Simulation summary

A substitutional Al impurity at the Co site (Al_{Co}) in Fe6Co2PdNi3 (P2/m, No. 10) (1/4 substitution) was studied in GGA-PBEsol, where its length of lattice vector a equals 5.061 Å, its unit cell dimension b equals 3.524 Å, its cell length c equals 8.014 Å, its mean distance between the dopant and its 12 nearest neighbours equals 2.558 Å and its relative change in mean atomic volume equals 0.660 %.

A substitutional Ga impurity at the Hg site (Ga_{Hg}) in BeHgS2 (R3m, No. 160) (1/13 substitution) was studied in r2SCAN meta-GGA, where its length of lattice vector a equals 3.734 Å, its cell length c equals 19.36 Å, its mean distance between the dopant and its 4 nearest neighbours equals 2.294 Å and its relative change in mean atomic volume equals -0.822 %.

Within r2SCAN meta-GGA, AgInGeSe4 (I-4) is found to have a length of lattice vector a of 5.832 Å and a cell length c of 10.99 Å.

BeZn3Se4 (P-43m) was studied in r2SCAN meta-GGA, where its length of lattice vector a equals 5.540 Å.

Within GGA-PBEsol, Mn substituting for Co in Cr2Co (I4/mmm) (1 in 9) is found to have a length of lattice vector a of 2.419 Å, a cell length c of 11.07 Å, a mean distance between the dopant and its 12 nearest neighbours of 2.449 Å and a relative change in mean atomic volume of 0.389 %.

Experimentally, PdNiF6 (R-3) has a = 4.93, c = 13.7 Å (LiSbF6 type). PdNiF6 (R-3, No. 148) was studied in r2SCAN meta-GGA, where its length of lattice vector a equals 4.887 Å, its cell length c equals 13.50 Å, its ρ equals 4.979 g/cm^3, its average nearest-neighbor distance equals 1.937 Å and its separation of the closest pair of atoms equals 1.934 Å.

Within r2SCAN meta-GGA, Mg2Co2Si (P4/mbm, No. 127) is found to have a length of lattice vector a of 5.755 Å, a cell length c of 4.224 Å, a ρ of 4.619 g/cm^3, an average nearest-neighbor distance of 2.381 Å and an avg. distance from Co to its 3 NNs of 2.240 Å.

Ta4Mo3 (I4/mmm) was studied in r2SCAN meta-GGA, where its length of lattice vector a equals 3.226 Å and its cell length c equals 22.62 Å.

A substitutional Pd impurity at the Ni site (Pd_{Ni}) in MoNiAl10 (R-3, No. 148) (1/4 substitution) was studied in r2SCAN meta-GGA, where its length of lattice vector a equals 4.904 Å, its cell length c equals 26.03 Å, its mean distance between the dopant and its 12 nearest neighbours equals 2.792 Å and its relative change in mean atomic volume equals 0.708 %.

Within GGA-PBEsol, a substitutional Al impurity at the Cr site (Al_{Cr}) in rock-salt chromium nitride (dopant: Al, 6.25%) (remark: not the ground state) is found to have a length of lattice vector a of 4.057 Å, a mean distance between the dopant and its 6 nearest neighbours of 1.999 Å and a relative change in mean atomic volume of 0.498 %.

BaSiTe3 (P-1, No. 2) was studied in HSE06 hybrid DFT, where its length of lattice vector a equals 5.843 Å, its unit cell dimension b equals 8.156 Å, its cell length c equals 8.184 Å, its ρ equals 4.803 g/cm^3, its average nearest-neighbor distance equals 2.702 Å and its separation of the closest pair of atoms equals 2.476 Å.

Within r2SCAN meta-GGA, ZrTiSn (P-62m) is found to have a length of lattice vector a of 7.474 Å, a cell length c of 3.884 Å, a ρ of 6.834 g/cm^3, an average nearest-neighbor distance of 2.835 Å and a separation of the closest pair of atoms of 2.719 Å.

Au4Si (C2221) was studied in r2SCAN meta-GGA, where its length of lattice vector a equals 5.973 Å, its unit cell dimension b equals 7.816 Å and its cell length c equals 7.854 Å.

A substitutional P impurity at the Se site (P_{Se}) in Cu3AsSe4 (P-43m, No. 215) (dopant: P, 25%) was studied in r2SCAN meta-GGA, where its length of lattice vector a equals 5.466 Å, its mean distance between the dopant and its 4 nearest neighbours equals 2.248 Å and its relative change in mean atomic volume equals -4.813 %.

TiNbO4 (Pmma, No. 51) was studied in r2SCAN meta-GGA, where its length of lattice vector a equals 3.910 Å, its unit cell dimension b equals 6.251 Å, its cell length c equals 8.936 Å, its ρ equals 3.113 g/cm^3, its average nearest-neighbor distance equals 1.894 Å and its separation of the closest pair of atoms equals 1.850 Å.

Within HSE06 hybrid DFT, CsLiS (P21/m, No. 11) is found to have a length of lattice vector a of 5.229 Å, a unit cell dimension b of 5.249 Å, a cell length c of 8.167 Å, a ρ of 2.689 g/cm^3, an average nearest-neighbor distance of 2.626 Å and an avg. distance from S to its 2 NNs of 2.212 Å.

Within r2SCAN meta-GGA, RhNiSi2 (P4mm, No. 99) is found to have a length of lattice vector a of 3.176 Å and a cell length c of 4.914 Å.

A substitutional Sn impurity at the In site (Sn_{In}) (site 3 of 4) in In4Ga3N7 (Cm, No. 8) (1/12 substitution) was studied in r2SCAN meta-GGA, where its length of lattice vector a equals 5.857 Å, its unit cell dimension b equals 3.381 Å, its cell length c equals 19.61 Å, its mean distance between the dopant and its 4 nearest neighbours equals 2.068 Å and its relative change in mean atomic volume equals 0.261 %.

Within r2SCAN meta-GGA, a substitutional Al impurity at the Si site (Al_{Si}) in Co3Si2 (P-3m1, No. 164) (1/12 substitution) is found to have a length of lattice vector a of 3.744 Å, a cell length c of 4.667 Å, a mean distance between the dopant and its 8 nearest neighbours of 2.356 Å and a relative change in mean atomic volume of 0.768 %.

Within r2SCAN meta-GGA, MgAg2Cu (I-4m2, No. 119) is found to have a length of lattice vector a of 3.959 Å, a cell length c of 8.149 Å, a ρ of 7.894 g/cm^3, an average nearest-neighbor distance of 2.800 Å and a separation of the closest pair of atoms of 2.800 Å.

Within r2SCAN meta-GGA, InGaAlSb3 (Cm) is found to have a length of lattice vector a of 14.73 Å, a unit cell dimension b of 4.444 Å and a cell length c of 6.291 Å.

ordered PbS0.9Se0.1 (C2/m, No. 12) was studied in HSE06 hybrid DFT, where its length of lattice vector a equals 30.26 Å, its unit cell dimension b equals 4.234 Å and its cell length c equals 8.467 Å.

A substitutional Tl impurity at the Cd site (Tl_{Cd}) (site 1 of 5) in ordered CdS0.2Te0.8 (Cm, No. 8) (1/15 substitution) was studied in r2SCAN meta-GGA, where its length of lattice vector a equals 7.917 Å, its unit cell dimension b equals 4.570 Å, its cell length c equals 18.86 Å, its mean distance between the dopant and its 4 nearest neighbours equals 2.915 Å and its relative change in mean atomic volume equals 1.608 %.

Within r2SCAN meta-GGA, Mn3C2 (R-3c) is found to have a length of lattice vector a of 4.991 Å, a cell length c of 13.31 Å, a ρ of 6.553 g/cm^3, an average nearest-neighbor distance of 1.948 Å and a separation of the closest pair of atoms of 1.948 Å.

Within GGA-PBEsol, Al substituting for Zr in AlB2-type ZrB2 (P6/mmm) (1 in 8) is found to have a length of lattice vector a of 3.128 Å, a cell length c of 3.507 Å, a mean distance between the dopant and its 12 nearest neighbours of 2.496 Å and a relative change in mean atomic volume of -1.710 %.

A substitutional B impurity at the Ga site (B_{Ga}) (site 5 of 5) in Ga7AlP6As2 (Cmm2, No. 35) (dopant: B, 14.3%) was studied in HSE06 hybrid DFT, where its length of lattice vector a equals 7.648 Å, its unit cell dimension b equals 7.648 Å, its cell length c equals 10.77 Å, its mean distance between the dopant and its 4 nearest neighbours equals 2.054 Å and its relative change in mean atomic volume equals -6.358 %.

Within HSE06+D3, In5Ga3Te2Se6 (Cm) is found to have a length of lattice vector a of 17.34 Å, a unit cell dimension b of 4.009 Å, a cell length c of 13.84 Å, a ρ of 5.253 g/cm^3, an average nearest-neighbor distance of 2.569 Å and a ∠(a, c) of the conventional cell of 96.62 degrees.

Experiment gives LiCO2 (P21/c) a = 3.4 Å (diffraction, on the paper's own axes). Within GGA-PBEsol, LiCO2 (P21/c, No. 14) is found to have a length of lattice vector a of 3.994 Å, a unit cell dimension b of 4.758 Å and a cell length c of 9.847 Å.

Within r2SCAN meta-GGA, a substitutional Li impurity at the Ag site (Li_{Ag}) in Pt6AgSn (P4/mmm, No. 123) (1/4 substitution) is found to have a length of lattice vector a of 4.006 Å, a cell length c of 7.878 Å, a mean distance between the dopant and its 12 nearest neighbours of 2.767 Å and a relative change in mean atomic volume of -0.970 %.

Cs4STe (R-3m) was studied in r2SCAN meta-GGA, where its length of lattice vector a equals 6.050 Å, its cell length c equals 29.81 Å, its ρ equals 3.644 g/cm^3, its average nearest-neighbor distance equals 3.605 Å and its avg. distance from Te to its 8 NNs equals 3.813 Å.

A substitutional Pt impurity at the vanadium site (Pt_{V}) in gadolinium vanadate (I41/amd, No. 141) (1/6 substitution) was studied in GGA-PBEsol, where its length of lattice vector a equals 7.189 Å, its cell length c equals 6.396 Å, its mean distance between the dopant and its 4 nearest neighbours equals 1.874 Å and its relative change in mean atomic volume equals 1.496 %.

Cu substituting for Zn (site 1 of 3) in Cd5Zn3Se6Te2 (R3m) (1 in 9) was studied in r2SCAN meta-GGA, where its length of lattice vector a equals 4.251 Å, its cell length c equals 85.17 Å, its mean distance between the dopant and its 4 nearest neighbours equals 2.532 Å and its relative change in mean atomic volume equals -0.712 %.